DFT results

## RuNb₅ (P4/mmm), +1.6% strain along [100], no Poisson relaxation
DFT-PBEsol results
remark: without LO-TO splitting
top zone-centre optical mode: 244 cm^-1

## ZnPt₂Y (P4/mmm)
DFT-HSE06 results
elastic stiffness c13: 116.4 GPa
elastic stiffness c33: 204.8 GPa
elastic stiffness c44: 29.51 GPa
Poisson's ratio ν_H in the Hill approximation: 0.379
aggregate compressional wave velocity V_P: 3.773 km/s
transverse sound velocity v_t of the polycrystalline aggregate: 1.666 km/s

## SnCu₂MgTe₄ (P4̄2m)
DFT (LDA) results
formation enthalpy: -0.26 eV/atom

## GaAl₃Nb₄Zr₄ (Amm2)
DFT-HSE06 results
remark: without LO-TO splitting
top zone-centre optical mode: 335 cm^-1

## RhLaP (P6̄m2)
r2SCAN-L results
formation enthalpy: -1.29 eV/atom

## V (Im-3m), +0.75% uniaxial strain along [111]
r2SCAN+rVV10 results
V/N: 13.2 Å^3/atom
lab value: unstrained V (Im-3m): volume 13.78 Å³/atom (diffraction)

## PtSnHfSe₅S (P1)
r2SCAN+rVV10 results
remark: doubtful
electron effective mass: 0.71 m0

## AgZrMg (P6₃/mmc)
WC results
N(E) within ~0.2 eV of E_F: 0.581 states/eV per atom

## InScK₂O₄ (P2/m)
DFT-r2SCAN results
softest optical mode frequency at q = 0 (negative if unstable): 113.9 cm^-1
mean clamped-ion dielectric constant: 3.596
direction-averaged n(0): 1.896

## GaLiSbH (P3m1)
DFT-HSE06 results
calculated electronic band gap: 1.25 eV

## Al₄N₃P (P4̄3m), at 8 gigapascals
DFT-PBEsol results
V/N: 12.0 Å^3/atom

## RbCsH₄As₂ (Pm)
PBEsol+D3(BJ) results
electron effective mass: 0.31 m0

## NaCl-type cadmium(II) sulfide, +3% strain applied along the [001] axis
vdW-DF-C09 results
softest optical mode frequency at q = 0 (negative if unstable): 78.44 cm^-1

## AlGaAsN (P3m1)
DFT-r2SCAN results
N(E) within ~0.2 eV of E_F: 0.114 states/eV per atom

## PbBaSr₂S₄ (P2/m)
PET-OMAD-S (machine-learned potential) results
V/N: 27.8 Å^3/atom

## In2GaP3 (Cmc21)
DFT (LDA) results
hole eff. mass (directional harmonic avg.): 0.138 m0